Simulation summary

DFT (r2SCAN) run on Fe2 Mg4 Rh8 Ti1 Zr1 (I4/mmm) (remark: doubtful: the average over energy may be far from the value at the Fermi level itself, and can even change the other way) finished: density of states N(E) averaged over approximately EF ± 0.4 eV = 0.262 states/eV per atom, spin polarization near the Fermi level = 7.68 %
AM05 run on Co1 La1 Pt3 Rh1 (Imma) (remark: not the ground state) finished: density of states N(E) averaged over approximately EF ± 0.4 eV = 1.105 states/eV per atom, spin polarization near the Fermi level = -26.94 %, maximum local spin moment = 1.528 μB
hybrid DFT (HSE06) run on Al3 Ga3 Ir2 Rh4 (Pmmm), +1.6% uniaxial strain along [100] (remark: doubtful: the average over energy may be far from the value at the Fermi level itself, and can even change the other way) finished: density of states N(E) averaged over approximately EF ± 0.4 eV = 0.237 states/eV per atom
DFT (PBEsol) run on Re4 V9 (R3̄m) finished: density of states N(E) averaged over approximately EF ± 0.4 eV = 1.134 states/eV per atom
DFT (PBEsol) run on Ca3 P1 Sb2 (P6̄2m) (remark: doubtful) finished: density of states N(E) averaged over approximately EF ± 0.4 eV = 0.178 states/eV per atom
r2SCAN+rVV10 run on Cu1 O4 Sn3 (P4mm) finished: density of states N(E) averaged over approximately EF ± 0.4 eV = 0.179 states/eV per atom
OFR2 run on Ni3 Ru1 Y4 (I4/mmm), I4/mmm order with 42% unlike pairs finished: density of states N(E) averaged over approximately EF ± 0.4 eV = 0.633 states/eV per atom
hybrid DFT (HSE06) run on Co2 Ga1 Zn1 (I4/mmm) finished: density of states N(E) averaged over approximately EF ± 0.4 eV = 0.214 states/eV per atom, maximum local spin moment = 1.714 μB
optB86b-vdW run on Zr3Ni4Si3Ge (Imm2), -2% biaxial strain in the (001) plane finished: density of states N(E) averaged over approximately EF ± 0.4 eV = 0.404 states/eV per atom
optB88-vdW run on Au2 Mn1 Pt9 (P4/mmm) finished: density of states N(E) averaged over approximately EF ± 0.4 eV = 0.943 states/eV per atom, spin polarization near the Fermi level = 6.86 %, maximum local spin moment = 3.646 μB
HSE12s+SOC run on PtNi5Si6 (Pmm2) finished: density of states N(E) averaged over approximately EF ± 0.4 eV = 0.203 states/eV per atom
DFT (r2SCAN) run on iron chromium sulfide (Fd3̄m), +1% uniaxial strain along [001] finished: density of states N(E) averaged over approximately EF ± 0.4 eV = 0.361 states/eV per atom, spin polarization near the Fermi level = 96.30 %, maximum local spin moment = 3.209 μB [lab value: unstrained FeCr2S4 (Fd-3m): ordered moment 4.2 μB (powder, for Fe, neutron diffraction)]
DFT (r2SCAN) run on Al9 Nb1 Ti2 (C2/m), +1% biaxial strain in the (001) plane finished: density of states N(E) averaged over approximately EF ± 0.4 eV = 0.330 states/eV per atom, total energy per atom referenced to zero strain = 2.398 meV per atom, mean in-plane stress σ∥ (positive = tensile) = 2.549 GPa
DFT-LDA run on Mo3 Nb1 Se7 Te1 (P3m1), +1% biaxial strain in the (0001) plane (remark: doubtful: the average over energy may be far from the value at the Fermi level itself, and can even change the other way) finished: density of states N(E) averaged over approximately EF ± 0.4 eV = 0.255 states/eV per atom
DFT (r2SCAN) run on Ag1 Cu2 Ga1 Te4 (Amm2) finished: density of states N(E) averaged over approximately EF ± 0.4 eV = 0.475 states/eV per atom, total-energy difference E − E(ordered I4̄2m) = 4.859 meV per atom
WC run on Cu5 S7 Sn2 (C2), -1.2% biaxial strain in the (100) plane finished: density of states N(E) averaged over approximately EF ± 0.4 eV = 0.343 states/eV per atom, total energy per atom referenced to zero strain = 1.590 meV per atom, mean in-plane stress σ∥ (positive = tensile) = -1.104 GPa
DFT (r2SCAN) run on Ca1 In1 Rh1 (Pnma) finished: density of states N(E) averaged over approximately EF ± 0.4 eV = 0.488 states/eV per atom, Hill shear modulus = 25.10 GPa, aggregate Young's modulus Y (VRH) = 67.97 GPa, polycrystalline Poisson's ratio ν (Hill average) = 0.354, isotropic aggregate VP = 4.117 km s⁻¹, shear sound speed (polycrystalline) = 1.958 km s⁻¹
DFT (PBEsol) run on Zn2Pb2SbPAs2 (P1) finished: density of states N(E) averaged over approximately EF ± 0.4 eV = 0.159 states/eV per atom
DFT (r2SCAN) run on Mo2 Nb1 O8 V1 (P2/m) finished: density of states N(E) averaged over approximately EF ± 0.4 eV = 0.569 states/eV per atom
optB88-vdW run on Ge6 Pb1 Se8 (R3̄) finished: density of states N(E) averaged over approximately EF ± 0.4 eV = 0.389 states/eV per atom
DFT-LDA run on Hf3TiTa4Si4 (Amm2), -3% uniaxial strain along [010], other dimensions held finished: density of states N(E) averaged over approximately EF ± 0.4 eV = 0.495 states/eV per atom
r2SCAN+D3(BJ) run on Nb1 S8 Se2 Sn4 (C2/m) finished: density of states N(E) averaged over approximately EF ± 0.4 eV = 0.178 states/eV per atom
DFT (r2SCAN) run on Cu2 O5 Sr2 (Pbam), +2.4% uniaxial strain along [100], other dimensions held finished: density of states N(E) averaged over approximately EF ± 0.4 eV = 0.484 states/eV per atom, total energy per atom referenced to zero strain = 3.868 meV per atom, uniaxial tensile stress (negative in compression) = 4.045 GPa
r2SCAN+rVV10 run on Co3 Ru1 Si8 (Cmmm), at 4 GPa finished: density of states N(E) averaged over approximately EF ± 0.4 eV = 0.373 states/eV per atom